Crystal; Symmetry; System; measured; Theory; Remark; Volume [Å³/atom]
VS2; P42/mnm; -; -; DFT-r2SCAN; -; 17.4
CdO; Fm-3m; -; volume 12.95 Å³/atom (diffraction); r²SCAN+D3(BJ); -; 13.0
NpCo2Ge2; I4/mmm; -; -; SevenNet-l3i5 (machine-learned potential); -; 15.7
Np (neptunium); P4/nmm; -; Np (Pnma): volume 19.22 Å³/atom (diffraction); r²SCAN+SOC; -; 18.2
ScTiMn2; P4/mmm; -; -; DFT-r2SCAN; doubtful; 17.3
Ba2Ir3O8; C2/m; +1.2% biaxial strain in the (001) plane; -; DFT-r2SCAN; -; 15.4
Fe3Ir2Ni5; P3m1; -1.5% uniaxial strain along [0001]; -; PET-OMat-S (machine-learned potential); -; 12.0
TaRuCoNi; Pmmm; -; -; DFT-r2SCAN; doubtful; 13.1
Au4Ag4Ge; I4/mmm; -; -; OFR2; -; 17.0
La6SbBi5; C2/m; +1.5% uniaxial strain along [100]; -; MACE-MPA-0 (machine-learned potential); -; 37.1
Li4Ba2SrCaP4; C2/m; +1.5% uniaxial strain along [100]; -; DFT-PBEsol; -; 22.6
MgCd2SSe2; Cm; -; -; DFT-PBEsol; -; 26.2
SrIrAlO6; P-31c; -; -; DFT-PBEsol; -; 13.1
Sr2HgSn; P4/mmm; P4/mmm order with 33% unlike pairs; -; DFT-r2SCAN; -; 32.1
MgCdZn2S4; I-42m; -; -; PET-OMAD-S (machine-learned potential); -; 21.3
Ru2RhAgAl6; Amm2; -; -; DFT-r2SCAN; -; 14.1
Hf2InTe4; P2/m; +1% uniaxial strain along [010]; -; DFT-PBEsol; -; 31.9
AgCu2S2O10; C2/m; at 2.5 GPa; -; DFT-PBEsol; doubtful: a label or description may not fit the structure that was computed; 11.4
Mo2NbTe6; C2/m; -; -; r²SCAN+rVV10; -; 26.7
Ni3Te4; R-3m; -; -; DFT-HSE06; -; 20.0
chalcopyrite copper gallium telluride; -; +1.5% uniaxial strain along [100]; -; DFT-HSE06; -; 27.8
Sc5FeAg4; P4/mmm; -; -; DFT-PBEsol; -; 18.3
Sr2UCu2S5; C2/m; +1% uniaxial strain along [001]; -; DFT-PBEsol; -; 20.7
TaC2; P6/mmm; -; -; SCAN; -; 9.1
WMoSi3C5; R3m; -1.5% biaxial strain in the (0001) plane; -; MACE-MPA-0 (machine-learned potential); -; 11.2
Ba4TiRuO8; Cmmm; -1% uniaxial strain along [010]; -; DFT-PBEsol; -; 14.9
HfTi2Te6; P-31m; -; -; r²SCAN+D3(BJ); -; 28.2
C2H8MgN2O4S2; P21/c; at 4 GPa; C2H8MgN2O4S2 (P21/c) at ambient pressure: volume 12.83 Å³/atom (diffraction); HSE06+D3; -; 10.2
TiNbCd8; P4/m; -; -; DFT-PBEsol; -; 19.7
Pu4SeS3; Pm-3m; +0.8% biaxial strain in the (001) plane; -; DFT-PBEsol; -; 22.0
VIr2; Cmcm; -; -; SevenNet-0 (machine-learned potential); -; 14.1
tetragonal SrSnO3; I4/mcm; -1.5% biaxial strain in the (001) plane; unstrained SrSnO3 (Pnma): volume 13.07 Å³/atom (diffraction); DFT-PBEsol; -; 13.0